Calculated properties

| crystal | symmetry | case | experimental value | functional | volume [A^3/atom] |
|---|---|---|---|---|---|
| Hf3TaAl2C2 | P3m1 | - | - | DFT (PBEsol) | 16 |
| Pb$_{3}$Ti$_{2}$ | No. 43 | - | - | DFT (PBEsol) | 23 |
| NiCaGe$_{2}$ | No. 63 | - | - | r2SCAN meta-GGA | 18 |
| Al$_{2}$CuRh | No. 123 | - | - | r2SCAN meta-GGA | 13 |
| stannite SnZnAg$_{2}$S$_{4}$ | - | - | - | vdW-DF2 | 26 |
| Pt$_{4}$B | No. 166 | - | - | DFT (PBEsol) | 14 |
| CsCl-type CdO | - | at p = 6 GPa | CdO (Fm-3m) at ambient pressure: volume 12.94 Å³/atom (diffraction) | HSE06 hybrid DFT | 12 |
| AgCuF6 | P312 | - | - | r2SCAN meta-GGA | 12 |
| Ag$_{2}$B$_{2}$S$_{2}$TeSe | No. 5 | - | - | SCAN+rVV10 | 18 |
| Ba2SrMnO6 | Fm-3m | - | - | r2SCAN meta-GGA | 15 |
| CaY2GaO | P4/mmm | - | - | DFT (PBEsol) | 20 |
| Ga$_{6}$InP$_{7}$ | No. 146 | - | - | HSE06 hybrid DFT | 21 |